[r²SCANh] K2PtBr4 (P4/mmm), Se substituting for Br, 1 in 16: calculated largest Eg near the Fermi energy = 1.291 eV, calculated energy separation between the highest filled and lowest empty states = 1.291 eV, net spin magnetic moment per cell = 1 μB
[BLYP] Pd8AuIn2 (Immm), (001) surface, 12.0 Å film: calculated Eg = 0.00 eV
[DFT (r2SCAN)] monoclinic Hf₅Pd (P2/m): lattice constant a = 4.908 angstrom, unit-cell edge length b = 3.330 angstrom, unit cell dimension c = 7.960 angstrom, crystallographic density Dx = 13.40 g/cm3, mean distance to the closest neighbouring atom = 2.891 angstrom, mean interatomic distance between palladium and its 8 nearest neighbouring atoms = 2.876 angstrom
[DFT (r2SCAN)] monoclinic V₅Mn₆Ga (C2/m), Sn dopant on a vanadium site (site 2 of 3), site fraction 1/10 (remark: doubtful): lattice constant a = 7.449 angstrom, unit-cell edge length b = 12.92 angstrom, unit cell dimension c = 4.308 angstrom, average of the 14 shortest interatomic distances from the doping site = 2.870 angstrom, change in cell volume per atom = 5.359 %
[PET-MAD-S 1.6 (machine-learned potential)] PdIn (C2/m), Pb substituting for In (next to 5 In and 6 Pd), 1 in 15: ΔE_sub = 0.70 eV
[MS2] hexagonal ZrRu₁₇ (P6̄m2), dopants on mutually distant sites: average DOS within approximately ±0.4 eV of the Fermi level = 0.868 states/eV per atom
[hybrid DFT (HSE06)] KNaGe2As2 (P3m1), (11-20) surface, 7.6 Å film: calculated direct gap Eg,dir = 1.194 eV
[hybrid DFT (HSE06)] orthorhombic ordered Ba₀.₅Ca₀.₅O (010) surface (Pnma), t_film = 9.2 Å: E_surf = 0.92 J/m²
[DFT (r2SCAN)] BaSrSnBiO6 (F-43m): average DOS within approximately ±0.4 eV of the Fermi level = 0.106 states/eV per atom
[r²SCAN+D3(BJ)-ATM] 1T-platinum disulfide: calculated largest Eg near the Fermi energy = 0.951 eV, calculated energy separation between the highest filled and lowest empty states = 0.951 eV; vs experiment: band gap = 0.95 eV
[hybrid DFT (HSE06)] Cd8Se7Te (Pm): calculated largest Eg near the Fermi energy = 1.448 eV, calculated energy separation between the highest filled and lowest empty states = 1.448 eV
[HISS] tetragonal Li₂EuGeS₄ (100) surface (I4̄2m), t_film = 13.0 Å: calculated Eg = 2.52 eV; vs experiment: bulk Li2EuGeS4 (tetragonal, I-42m): band gap = 2.54 eV
[DFT (LDA)] orthorhombic Ag₃In (100) surface (Pmmn), t_film = 7.1 Å: work function Φ = 4.79 eV
[r²SCAN+D3(BJ)-ATM] rhombohedral ordered In₀.₅Ga₀.₅F₃ (112̄0) surface (R3̄), t_film = 7.8 Å: E_surf = 0.93 J/m²
[PBEsol+SOC] MnFe2CoPt2 (P4mm), (110) surface, 3.7 Å film: net magnetization = 2.04 μ_B/atom
[DFT-PBEsol] tetragonal PbSn₂TeSe₂ (I4/mmm): calculated Eg = 0.00 eV
[mBEEF] orthorhombic TiSnTe₄ (Cmc2₁) (remark: doubtful: it includes the strain energy of another functional's geometry): enthalpy of formation = -0.42 eV per atom
[DFT (r2SCAN)] orthorhombic ScSnGe₂ (Cmcm): enthalpy of formation = -0.20 eV per atom
[MVS] TiCoAl₄, (010) surface slab, roughly 10 angstroms thick, using the ordered phase's crystallographic axes, outermost aluminum atoms replaced by platinum: work function Φ = 4.41 eV
[optB88-vdW] ZrCu5 (P6/mmm): average DOS within approximately ±0.4 eV of the Fermi level = 0.703 states/eV per atom
[hybrid DFT (HSE06)] NbTi2Si2C5 (P3m1), Ge substituting for Si (site 1 of 2), 1 in 8: ΔE_sub = 1.17 eV
[PBEsol+D3(BJ)] Ga2TeSe (C2/m): harmonic average of the effective mass of holes over crystal directions = 0.227 m₀
[hybrid DFT (HSE06)] RhCo2 (Fd-3m), neutral Rh vacancy, 24-atom cell, Co-rich (remark: doubtful: it includes the strain energy of another functional's geometry): formation energy E_f = 1.86 eV
[MACE-MPA-0 (machine-learned potential)] tetragonal SrAg₂GaS₄ (I4̄2m): enthalpy of formation = -0.79 eV per atom
[r²SCAN+D4] tetragonal beryllium hydride (I4̄2d), neutral H self-interstitial, 48-atom supercell, Be-rich conditions (remark: doubtful: it includes the strain energy of another functional's geometry): formation energy E_f = 2.79 eV
[mBEEF] hexagonal Sc₁₀Sb₃Te₃ (P6̄2m): average DOS within approximately ±0.4 eV of the Fermi level = 0.754 states/eV per atom
[MACE-MPA-0 (machine-learned potential)] hexagonal Al₆Sb₅As (P6̄2m): cell volume per atom = 22.7 Å³/atom
[hybrid DFT (HSE06)] PtPd5GeSi2 (Amm2), Zn substituting for Pd (site 3 of 3), 1 in 20: average DOS within approximately ±0.4 eV of the Fermi level = 0.136 states/eV per atom
[EV93] orthorhombic GaAlBN₃ (Cmc2₁), neutral N self-interstitial, 24 atoms per supercell: net spin magnetic moment per cell = 1 μB, max. atomic spin moment ms = 0.275 μB
[hybrid DFT (HSE06)] TaRhCoZn (I-4m2), (100) surface, 8.0 Å film: calculated Eg = 0.00 eV
[DFT-PBEsol] PdIn2 (I4/mcm), (100) surface, 9.8 Å film: E_surf = 0.95 J/m²
[optB88-vdW] tetragonal Ni₂CuAl (I4̄m2) (remark: doubtful: it includes the strain energy of another functional's geometry): enthalpy of formation = -0.31 eV per atom; vs experiment: Ni2CuAl (alloy, Pm-3m): formation enthalpy = -155.6 kJ/mol (high-temperature direct reaction calorimetry)